Task: estimate the r2SCAN+D3(BJ) result for a two-dimensional (2D) nanosheet of Sb4Se3Te3 (space group Cm) (1 monolayer) (remark: doubtful).
Answer: EA 4.48 eV

Task: estimate the PBE+D3(BJ) result for Si substituting for C in a sheet of C (1 in 32) (remark: doubtful).
Answer: EA 4.01 eV

Q: What does GGA-PBE give for a (010)-oriented surface of Ga2AsP (space group Cm) (17.6 Å slab)?
A: The EA is 3.72 eV.

Q: What does GGA-PBE give for a (110)-oriented surface of InGa2As3 (space group Cmc21) (8.0 Å slab)?
A: The EA is 3.75 eV.

Task: estimate the revPBE result for a (11-20)-oriented surface of CuPt-type Ga2AsSb (6.3 Å slab).
Answer: EA 4.36 eV

Task: estimate the LDA result for a (110)-oriented film of BeSnP2 (ca. 10 Å thick, in the ordered crystal's own setting).
Answer: EA 4.92 eV

Task: estimate the PBE+D3 result for a (010)-oriented surface of orthorhombic LISe (12.8 Å slab).
Answer: EA 4.24 eV

Q: What does GGA-PBE give for a (001)-oriented surface of bronze-phase titania (19.0 Å slab)?
A: The EA is 4.40 eV.
As measured, TiO2 (phase not stated) has an electron affinity of 4.1 eV (from conduction band minimum versus vacuum).

Q: What does LDA give for a two-dimensional (2D) nanosheet of 2H-tungsten telluride (1 monolayer)?
A: The EA is 3.71 eV.

Task: estimate the r2SCAN+D3(BJ)-ATM result for a (11-20)-oriented surface of rubidium hexafluoroantimonate (space group R-3) (11.6 Å slab).
Answer: EA 3.86 eV

Task: estimate the GGA-PBE result for a (110)-oriented surface of HfVO4 (space group I41md) (7.1 Å slab).
Answer: EA 4.68 eV

Task: estimate the GGA-PBEsol result for a (010)-oriented surface of GeSiO4 (space group Cc) (4.4 Å slab).
Answer: EA 4.29 eV

Task: estimate the HSE06@PBE result for a (100)-oriented surface of t-hafnium dioxide (8.9 Å slab).
Answer: EA 1.43 eV
In experiments on HfO2 (phase not stated), the electron affinity is 2.7 eV.

Q: What does HSE06 give for a two-dimensional (2D) nanosheet of 2H-tungsten disulphide (space group P63/mmc) (3-layer)?
A: The EA is 3.81 eV.
Experimentally, WS2 (R3m) has an electron affinity of 3.62 eV (film, 1 layer, inverse photoemission with UPS).

Task: estimate the revPBE+D3(BJ) result for a (11-20)-oriented surface of In2Al3P3As2 (space group R3m) (8.1 Å slab).
Answer: EA 3.90 eV

Q: What does rev-vdW-DF2 give for a two-dimensional (2D) nanosheet of Cu2WS2Se2 (space group Fmm2) (2-layer) (remark: doubtful)?
A: The EA is 4.51 eV.

Task: estimate the LDA result for a (100)-oriented surface of α-cristobalite silicon dioxide (space group P43212) (5.1 Å slab).
Answer: EA 3.42 eV
Experiment gives SiO2 (phase not stated) an electron affinity of 0.9 eV.

Task: estimate the GGA-PBEsol result for a (100)-oriented surface of NaLiC2 (space group Imm2) (4.1 Å slab).
Answer: EA 0.80 eV

Q: What does GGA-PBE give for a (10-10)-oriented surface of wurtzite cuprous iodide (7.4 Å slab)?
A: The EA is 3.16 eV.
In the lab, CuI (F-43m) shows an electron affinity of 3 eV.

Q: What does PBE+D3(BJ) give for a two-dimensional (2D) nanosheet of hafnium chloronitride (space group Pmmn) (2-layer)?
A: The EA is 4.00 eV.

Q: What does HSE06@PBE give for the (100) surface of YGaAlN3 (space group P21) (15.3 Å film)?
A: The EA is 1.56 eV.

Task: estimate the GGA-PBEsol result for a (001)-oriented surface of Sc2InN3 (space group Immm) (19.2 Å slab).
Answer: EA 3.32 eV

Task: estimate the GGA-PBE result for the (010) surface of Sc2Sb2SeTe5 (space group Cm) (4.0 Å film).
Answer: EA 3.99 eV

Task: estimate the WC result for the (100) surface of SnSi2 (space group I41/amd) (4.1 Å film, hydrogen-capped).
Answer: EA 3.47 eV